| Crystal | Symmetry | Method | Remark | Result | lab value |
|---|---|---|---|---|---|
| Na₂HoBiS₄ | No. 10 | r²SCAN | - | avg. Bader vol. (Na) 9.5 Å^3; avg. Bader vol. (Ho) 15.3 Å^3; avg. Bader vol. (Bi) 21.3 Å^3; avg. Bader vol. (S) 32.4 Å^3 | - |
| CuCd₂F₈ | No. 12 | r²SCAN | - | electron effective mass along b 7.3 m₀; electron effective mass along a direction 5° from [100] 9.7 m₀; electron effective mass at 5° from the normal to the ab plane 31 m₀ | - |
| CoFeSe₂ | No. 115 | r²SCAN+rVV10 | - | per-atom electron population of the occupied Co(3d) states 7.7; occupied Co 3d band center relative to the valence band maximum -2.44 eV; per-atom electron population of the occupied Fe(3d) states 6.5; occupied Fe 3d band center relative to the valence band maximum -3.49 eV; per-atom electron population of the occupied Se(4p) states 4.6; occupied Se 4p band center relative to the valence band maximum -3.74 eV | - |
| RbPdTe | No. 12 | HSE06 | - | computed energy band gap 0.0 eV | - |
| C₁₈H₁₆N₂S₃ | No. 15 | r²SCAN+rVV10 | - | mean Bader effective charge QB of C 0.07 e; mean Bader effective charge QB of H 0.06 e; mean Bader effective charge QB of N -1.28 e; mean Bader effective charge QB of S 0.14 e | - |
| SrCa₃Se₄ | No. 123 | r²SCAN+rVV10 | - | avg. Bader vol. (Sr) 18.2 Å^3; avg. Bader vol. (Ca) 14.1 Å^3; avg. Bader vol. (Se) 38.8 Å^3 | - |
| CaZn₄Al₂ | No. 139 | r²SCAN | - | Ca 3d PDOS at EF (states/eV/Ca atom) 0.40; Zn 3d PDOS at EF (states/eV/Zn atom) 0.013; Al 3p PDOS at EF (states/eV/Al atom) 0.26 | - |
| Ag₂Cu₃F₈ | No. 12 | r²SCAN | - | nearest-neighbour bond length d(Cu–F) 1.89 Å; nearest-neighbour bond length d(Ag–F) 2.34 Å | - |
| Sn4Te3S | R-3m | r²SCAN+rVV10 | - | reflectance at 450 nm 70 %; reflectance at 550 nm 70 %; reflectance at 633 nm 69 %; reflectance at 650 nm 68 % | - |
| MgPd₆Cu₅ | No. 65 | r²SCAN | - | bulk resistivity times mean free path along the axis where the product is largest 14.1 ×10⁻¹⁶ Ω m² | - |
| Ba₂UO₂(PO₄)₂ | No. 12 | r²SCAN | - | volume per atom 16 Å³ per atom | volume 15.35 Å³/atom (293 K, diffraction) |
| C30H38N6O4 | P-1 | r²SCAN+rVV10 shifted to the HSE06 gap | - | RI (long-wavelength limit) 1.71; high-frequency relative permittivity 2.93; optical constant n at 589 nm 1.75; zero-frequency electronic birefringence Δn(0) 0.121; birefringence at a wavelength of 589 nm 0.122; νd 25 | - |
| MgFeGe₂ | No. 63 | r²SCAN | - | mean Bader effective charge QB of Mg 1.59 e; mean Bader effective charge QB of Fe -0.49 e; mean Bader effective charge QB of Ge -0.55 e | - |
| ScZrAg6 | Pmm2 | r²SCAN | - | C44 40.5 GPa; C55 29.6 GPa; C66 28.5 GPa | - |
| CaY₄Zn₅ | No. 123 | r²SCAN | - | imaginary part of the dielectric constant due to interband transitions at 3 eV 13; imaginary part of the dielectric constant due to interband transitions at 5 eV 4.3 | - |
| Rb₃La₃PuS₈ | No. 166 | r²SCAN+rVV10 | - | magnetic moment 0.3 μB per atom | - |
| Cd₇ZnTe₈ | No. 216 | r²SCAN+rVV10 | - | avg. Bader vol. (Cd) 24.4 Å^3; avg. Bader vol. (Zn) 17.7 Å^3; avg. Bader vol. (Te) 43.9 Å^3 | - |
| C10H11NO4S | P-1 | r²SCAN+rVV10 | - | electron density-of-states effective mass 12 m₀; effective density of states in the conduction band at 300 K 1e+21 cm^-3; energy separation to the next conduction band 0.00 eV; effective mass of a hole (m*h) 7.6 m₀; density-of-states mass md* for holes 8.2 m₀; VB effective density of states at 300 K 5.9e+20 cm^-3 | - |
| MgIr₄Si₆ | No. 121 | r²SCAN | - | computed energy band gap 0.0 eV | - |
| Sc2GaSn | P21/m | r²SCAN | - | volume per atom 22 Å³ per atom | - |
| Zr₃NiIrPdAl₃ | No. 174 | r²SCAN | - | Zr 4d PDOS at EF (states/eV/Zr atom) 0.46; Ni 3d PDOS at EF (states/eV/Ni atom) 0.25; Ir 5d PDOS at EF (states/eV/Ir atom) 0.29; Pd 4d PDOS at EF (states/eV/Pd atom) 0.15; Al 3p PDOS at EF (states/eV/Al atom) 0.23 | - |
| BaAu2Ga3 | C2/m | r²SCAN | - | CIELAB lightness 82; a* value 2; b* (CIELAB color) 3; C* (CIELAB color) 3 | - |
| Pd₇Sb₃ | No. 12 | r²SCAN | - | density of states at the Fermi energy including spin-orbit interaction 0.44 per eV per atom | - |
| Pb₂Mo(PO₄)(P₂O₇) | No. 14 | r²SCAN+U | - | me* 2.60 m₀ | - |
| YPdPtAg | No. 47 | r²SCAN | metallic, and in good metals electrons carry most of the heat | K/G 2.72; longitudinal sound velocity vL 4.14 km s⁻¹; shear-wave speed cs 2.05 km s⁻¹; average sound velocity 2.30 km s⁻¹; θD 262 K; lower limit of lattice thermal conductivity 0.67 W m-1 K-1 | - |
| orthorhombic Ga₂Se₃ | - | r²SCAN+rVV10 | - | C11 101 GPa; C12 6.5 GPa; C13 22.7 GPa; C22 80.3 GPa; C23 25.0 GPa; C33 52.9 GPa | - |
| Mg2Ir3Ga2 | R-3m | r²SCAN | - | hyperbolic bandwidth 0.00 eV; average interband ε₂ between 800 and 2500 nm 40 | - |
| Ca₄TeSe₃ | No. 13 | r²SCAN+rVV10 | - | per-atom electron population of the occupied Te(5s) states 1.8; occupied Te 5s band center relative to the valence band maximum -9.90 eV; per-atom electron population of the occupied Te(5p) states 5.4; occupied Te 5p band center relative to the valence band maximum -1.39 eV; per-atom electron population of the occupied Se(4p) states 5.4; occupied Se 4p band center relative to the valence band maximum -1.83 eV | - |
| gordonite (MgAl₂(PO₄)₂(OH)₂·8H₂O) | - | r²SCAN | - | electron density-of-states effective mass 0.51 m₀; effective density of states in the conduction band at 300 K 9.1e+18 cm^-3; energy separation to the next conduction band 1.65 eV; effective mass of a hole (m*h) 7.5 m₀; density-of-states mass md* for holes 7.6 m₀; VB effective density of states at 300 K 5.2e+20 cm^-3 | - |
| YbAg₃Al₂ | No. 65 | r²SCAN | - | volume per atom 19 Å³ per atom | - |
| RbTlZrTe₃ | No. 11 | r²SCAN+rVV10 | - | distance to the convex hull 0.0 meV/atom; cohesive energy per atom 3.75 eV atom⁻¹; theoretical density 6.03 g/cc; formation energy with SOC -0.946 eV atom⁻¹ | - |
| Cu₃In | No. 59 | r²SCAN | - | optical absorption per unit volume of a small spherical particle in water between 400 and 700 nm 25 μm²/μm³; optical absorption per unit volume of a small spherical particle in water between 700 and 1350 nm 1.1 μm²/μm³ | - |